PET-OMat-S (machine-learned potential) run on Cu3Pt [R-3m, #166] finished: formation energy = -0.07 eV per atom [measured: Cu3Pt (Pm-3m): formation enthalpy = -43.2 kJ/mol, or -0.112 eV per atom]
r²SCAN run on CuAuZr2Si4 [P-4m2, #115] (remark: doubtful: it includes the strain energy of another functional's geometry) finished: formation energy = -0.49 eV per atom
GGA-PBE run on CsTlBrF2 [Imm2] finished: formation energy = -1.88 eV per atom
r²SCAN+rVV10 run on Sn2TiTaO6 [Pmm2] finished: formation energy = -2.39 eV per atom
GGA-PBE run on NiPt2TiSi4 [Pm, #6] finished: formation energy = -0.55 eV per atom
r²SCAN run on Rb2MoCl6 [Fm-3m] finished: formation energy = -1.72 eV per atom [measured: formation enthalpy = -1479 kJ/mol (single crystal, 298 K)]
TPSS run on Bi2SbSe3 [P3m1, #156] (remark: doubtful: it includes the strain energy of another functional's geometry) finished: formation energy = -0.31 eV per atom
GGA-PBEsol run on TaTi3Si4 [Pmmm, #47] finished: formation energy = -0.54 eV per atom
PBEsol+D3(BJ) run on ordered Mg0.2Hg0.8S [I-4, #82] (remark: doubtful: it includes the strain energy of another functional's geometry) finished: formation energy = -0.50 eV per atom
MACE-MPA-0 (machine-learned potential) run on BiSbS3 [R3m, #160] finished: formation energy = 0.33 eV per atom
GGA-PBEsol run on ZnHg3MgTe5 [Cm, #8] finished: formation energy = -0.30 eV per atom
revPBE run on Al3InZn2O8 [Cm, #8] (remark: doubtful: it includes the strain energy of another functional's geometry) finished: formation energy = -2.13 eV per atom
GGA-PBEsol run on Cd5S3Se2 [R3m] finished: formation energy = -0.59 eV per atom
PBEsol+D3 run on InAgSeS [I212121, #24] (remark: doubtful: it includes the strain energy of another functional's geometry) finished: formation energy = -0.42 eV per atom
revTPSS run on WPt [Pmma] finished: formation energy = -0.26 eV per atom
GGA-PBE run on TiSnPb2O6 [P4/mmm, #123] finished: formation energy = -1.80 eV per atom